Calculated properties

ordered W0.5Mo0.5Zn6 [R-3m], (0001) plane strained biaxially by -1.5% by PBEsol → largest atomic spin magnetic moment 0.000 Bohr magnetons
AgCrO2 (silver chromium dioxide) [C2/m], (010) plane strained biaxially by -0.75% by PBEsol → longest Cr bond length in the first coordination shell 1.971 Å, strain perpendicular to the (010) plane 0.586 %
InGaO3 [R-3] by PBE0 → computed Eg 3.74 eV; vs experimental value: InGaO3 (β-Ga2O3 type, C2/m): band gap 3.3 eV (approximate)
sinoite (disilicon dinitride oxide), at a pressure of 10 GPa by GLLB-SC → computed Eg 8.54 eV
TiSiO4 [Cmmm], -3% biaxial strain in the (001) plane by PET-MAD-S 1.6 (machine-learned potential) → minimum optical phonon frequency ω_min at the Γ point (imaginary modes negative) 141.3 cm-1
TiAg [P4/nmm] by PBEsol → volume 16.4 A^3/atom; vs experimental value: TiAg (P4/mmm): volume 17.17 Å³/atom (diffraction)
Ge2SbInSe5 [P3m1] by r2SCAN+rVV10+SOC (remark: doubtful: it includes the strain energy of another functional's geometry) → enthalpy of formation -0.31 eV/atom
BaPbTi2O6 [P4/mmm], biaxially strained by +2% in the (110) plane, cell otherwise fixed by MACE-MPA-0+D3(BJ) (machine-learned potential) → strain energy 12.94 meV atom⁻¹, ⟨σ∥⟩ (tension positive) 7.837 GPa